First-principles data

We ran DFT-PBE on a Bi$_{Co}$ center in tetragonal Ni$_{2}$CoS$_{4}$ [I4$_{1}$/amd] (site fraction 1/4) and found that its cell length a is 6.790 Å, its c-axis lattice parameter is 9.752 Å, its doped-site bond distance d$_{avg}$, averaged over the 4 nearest neighbours is 2.595 Å and its change in cell volume per atom is 8.677 %.

We ran DFT-r2SCAN on a (10$\bar{1}$0) slab of L11 CuPt [R$\bar{3}$m] (6.3 Å thick layer) (remark: doubtful: it includes the strain energy of another functional's geometry) and found that its surface formation energy is 2.0 J/m^2.

We ran PBE+D3 on an As$_{Se}$ center (site 1 of 3) in trigonal ordered In$_{0.25}$Ga$_{0.75}$Se$_{0.75}$S$_{0.25}$ [P3m1] (site fraction 1/12) (remark: doubtful: the moment doesn't fit the electron count, so bands are partly filled on this k-mesh) and found that its total spin moment m$_{s}$ of the cell is 0.544 μ_B and its maximum site-projected spin moment is 0.090 μ_B.

We ran DFT-r2SCAN on cubic perovskite CsCdBr3 [Pm-3m] and found that its Hill-averaged shear modulus G$_{H}$ is 14.31 GPa, its Hill Young's modulus E$_{H}$ is 36.96 GPa, its elastic stiffness coefficient c$_{11}$ is 53.13 GPa, its elastic stiffness coefficient c$_{12}$ is 17.76 GPa, its elastic stiffness coefficient c$_{44}$ is 12.41 GPa and its ν$_{VRH}$ is 0.292. In the lab, CsCdBr3 (P63/mmc) shows a shear modulus of 4.5 GPa (G44 = G55, approximate).

We ran PET-OMAD-S (machine-learned potential) on tetragonal CuAuTi$_{2}$ [P4mm] and found that its average volume per atom is 15 Å3/atom.

We ran DFT-PBEsol on a S$_{C}$ center in trigonal Ta$_{4}$CN [P$\bar{3}$m1] (site fraction 1/4) and found that its near-Fermi-level density of states (DOS, window half-width ≈ 0.4 eV) is 0.409 states/eV per atom.

When rhombohedral Pb$_{2}$PF [R$\bar{3}$m] is calculated with rSCAN, the near-Fermi-level density of states (DOS, window half-width ≈ 0.4 eV) is 0.042 states/eV per atom.

We ran DFT-PBEsol on a neutral Si vacancy in LaNi2Si [R-3m] (32-atom cell, from the pure elements) and found that its E$_{form}$ is 3.6 eV.

We ran PBE0@PBE on a (010) slab of monoclinic AlIn$_{2}$P$_{2}$As [Cm] (4.1 Å thick layer) and found that its VBM depth below vacuum is 6.3 eV.

We ran DFT (LDA) on the (11-20) surface of CdZnSe2 [R3m] (4.2 Å film) and found that its VBM depth below vacuum is 6.0 eV.

When the (100) surface of Sr4MgZnN4 [Cmmm] (5.4 Å film) is calculated with DFT-r2SCAN, the calculated minimum direct band gap is 0.509 eV.

We ran DFT (LDA) on trigonal ScGe$_{2}$SbTe$_{5}$ [P3m1] and found that its compression modulus is 48 GPa.

When a (100) film of TiSi (about 7 Å thick, with Hf for the outermost Ti) is calculated with DFT-PBEsol, the near-Fermi-level density of states (DOS, window half-width ≈ 0.2 eV) is 0.572 states/eV per atom.

We ran DFT-PBE on the (11-20) surface of ZnSiN2 [P3m1] (4.6 Å film) and found that its mean nearest-neighbor separation is 1.767 Å, its slab thickness between the outermost nuclei is 3.473 Å and its shortest nearest-neighbor distance is 1.649 Å.

We ran PET-MAD-S 1.6 (machine-learned potential) on cubic PbGe [F$\bar{4}$3m] and found that its average volume per atom is 32 Å3/atom.

We ran DFT-PBEsol on LaIn2ScO6 [R3] and found that its conduction-band effective mass is 0.34 mₑ.

When a (11$\bar{2}$0) slab of trigonal MgSiN$_{2}$ [P3m1] (9.3 Å thick layer) is calculated with PBEsol+D3, the calculated minimum direct band gap is 1.712 eV. Measurements on MgSiN2 (Pna21) find a smallest direct gap of 6.35 eV (film, optical transmittance).

We ran PET-OMat-S (machine-learned potential) on a Ge$_{P}$ center in tetragonal ordered AlAs$_{0.5}$P$_{0.5}$ [P$\bar{4}$m2] (site fraction 1/8) and found that its substitution energy is 2.0 eV.

When rhombohedral Cu$_{6}$AgKO$_{4}$ [R$\bar{3}$m] is calculated with PW91 (remark: doubtful: it includes the strain energy of another functional's geometry), the enthalpy of formation is -0.5 eV/atom.

We ran r²SCAN+D3(BJ) on trigonal ordered W$_{0.5}$Mo$_{0.5}$S$_{2}$ [P$\bar{3}$m1] and found that its calculated widest DOS gap near the Fermi level E$_{F}$ is 0.961 eV and its calculated energy gap between occupied and unoccupied states is 0.961 eV. As measured, W0.5Mo0.5S2 (alloy, P63/mmc) has a band gap of 1.4 eV (photoluminescence at ambient conditions).

When a (100) slab of orthorhombic FeSbAs [Pmn2$_{1}$] (4.6 Å thick layer) is calculated with DFT-PBEsol (remark: doubtful: it includes the strain energy of another functional's geometry), the surface formation energy is 1.3 J/m^2.

When a V$_{Na}$[0] center (4-fold site) in tetragonal NaS$_{2}$ [I$\bar{4}$2d] (24-atom simulation cell) is calculated with DFT-PBE, the total spin moment m$_{s}$ of the cell is 0.999 μ_B and the maximum site-projected spin moment is 0.081 μ_B.

When trigonal Al$_{10}$MoNb [P312] is calculated with DFT-PBEsol, the near-Fermi-level density of states (DOS, window half-width ≈ 0.4 eV) is 0.427 states/eV per atom.

We ran PET-OMat-S (machine-learned potential) on a (11$\bar{2}$0) slab of hexagonal Cd$_{2}$Y [P6/mmm] (5.0 Å thick layer) and found that its surface formation energy is 0.8 J/m^2.